First-principles data

Task: estimate the hybrid DFT (HSE06) result for monoclinic K2NaYF6 (potassium sodium yttrium fluoride) (space group P2_1/c).
Answer: calculated Eg^dir 9.18 eV

Q: What does r²SCAN+rVV10 give for HgSnAs2 (space group P-4m2) (face: (0 0 1))?
A: The weighted surface energy of the Wulff shape is 0.45 J m⁻², the fractional area of the dominant set of symmetry-equivalent faces on the Wulff polyhedron is 42 %, the flatness of the crystal's equilibrium form is 1.59, the degree of elongation of the equilibrium particle shape is 1, the equilibrium morphology sphericity is 0.87 and the 5 nm particle formation energy is 0.094 eV atom⁻¹.

Q: What does r²SCAN+rVV10 give for orthorhombic RbKBeSiSe4 (space group F222)?
A: The G is 10 GPa and the Young's modulus (Y) is 26 GPa.

Task: estimate the DFT (r2SCAN) result for tetragonal Sr2AgSF3 (space group P4/nmm).
Answer: formation energy from the elements -3.11 eV atom⁻¹

Task: estimate the evGW0 from r²SCAN result for hexagonal GeSi6C7 (space group P6_3).
Answer: minimum direct band gap (evGW0) 4.06 eV

Q: What does r²SCAN+U give for MnTi2O6 (space group C2/m)?
A: The bulk modulus is 192 GPa.

Task: estimate the DFT (r2SCAN) result for trigonal Ti3C2O (space group P-3m1).
Answer: net magnetization 0.00 Bohr magnetons per atom

Q: What does DFT (r2SCAN) give for Ti6Ga2Ge4C3 (space group C2/c)?
A: The bulk modulus is 139 GPa.

Q: What does DFT (r2SCAN) give for V_S× in orthorhombic K2Sr2NiAs2S2 (space group Cmcm) (μ_S at the S-rich limit)?
A: The formation enthalpy is 4.63 eV.

Task: estimate the DFT (r2SCAN) result for LiCo2Ge (space group Fm-3m).
Answer: maximum local magnetic moment 0.60 μB, spontaneous magnetization 0.00 T, modulus of the electron spin polarization P(EF) 0.00 % and energy gain of the FM state over the most stable alternative spin configuration -6 meV per magnetic atom

Q: What does r²SCAN+rVV10 give for tetragonal Ag2MgGeS4 (space group I-4)?
A: The net magnetization is 0.00 Bohr magnetons per atom.

Q: What does r²SCAN+rVV10 give for the (0001) surface of Ge4As2Te7 (space group R-3m)?
A: The VBM depth below vacuum is 4.48 eV.

Task: estimate the PBEsol, at the ground state's structure result for Gd4Lu2Al9SiO23N (space group C2) (site: Gd1).
Answer: estimated depth of the Ce³⁺ 5d level below the conduction band edge 0.62 eV

Q: What does DFT (r2SCAN) give for hexagonal TiNiSi (titanium nickel silicide) (space group P-62m)?
A: The V/N is 12.9 Å³/atom.
Measurements on TiNiSi (Pnma) find a volume of 13.19 Å³/atom (diffraction).

Q: What does DFT (r2SCAN) give for tetragonal HfNbC2 (hafnium niobium carbide) (space group P4/mmm)?
A: The bulk modulus is 279 GPa.

Task: estimate the r²SCAN+rVV10 result for monoclinic SiBAsO6 (space group C2).
Answer: V/N 11.9 Å³/atom

Task: estimate the r²SCAN+rVV10 result for the monoclinic Cd4(NO3)F7 (0 0 1) surface (space group C2/m).
Answer: semilocal IP 8.31 eV and electron affinity (semilocal DFT) 6.69 eV

Q: What does r²SCANh give for Li12Ge2S5 (space group R-3m)?
A: The formation energy from the elements is -1.26 eV atom⁻¹.

Q: What does DFT (r2SCAN) give for the (101) surface of Ba2ZnN2 (space group I4/mmm)?
A: The surface energy γ is 0.59 J m⁻².

Task: estimate the DFT (r2SCAN) result for the (211) surface of A15 Nb3Ge (space group Pm-3n).
Answer: surface energy γ 1.99 J m⁻²

Q: What does Slack's formula on r²SCAN+rVV10's elastic constants give for triclinic Cs2TlBiSe3 (cesium thallium bismuth selenide) (space group P-1)?
A: The κL (Slack, 300 K) is 0.1 W m⁻¹ K⁻¹.

Q: What does r²SCAN+D4 give for Ti2Nb4N3Cl4F2 (space group C2/m)?
A: The formation energy from the elements is -1.75 eV atom⁻¹.

Task: estimate the DFT (r2SCAN) result for SrTaO3 (space group I4/mcm).
Answer: calculated energy band gap 0.00 eV

Q: What does r²SCANh give for Ba14PbBi6In6UO42 (space group R-3)?
A: The formation energy from the elements is -2.25 eV atom⁻¹.